Computed values

We ran r²SCAN+rVV10 on Ta3Ga2N [No. 213] and found that its theoretical band gap is 0.0 eV.
When Cu2CdSnTe4 [No. 121] is calculated with HSE06, the theoretical band gap is 0.7 eV.
When Ca3InN3 [No. 176] is calculated with HSE06, the theoretical band gap is 1.4 eV.
When zircon-type ZrSiO4 is calculated with DD-RSH-CAM with spin-orbit coupling, the theoretical band gap is 8.0 eV. When it is measured, the band gap is 7.1 eV (estimate from synchrotron-excited luminescence spectra).
When Mn2TaSe6 [No. 162] is calculated with HSE06, the theoretical band gap is 0.0 eV.
We ran r2SCAN on Ba2NiOsO6 [No. 225] and found that its theoretical band gap is 0.0 eV.
When TcCd8Zn7Si16P32 [C2] is calculated with HSE06, the theoretical band gap is 1.1 eV.
We ran G0W0 with spin-orbit coupling on TlGaTe2 [No. 140] and found that its theoretical band gap is 1.1 eV. As measured, it has a band gap of 1.2 eV (indirect).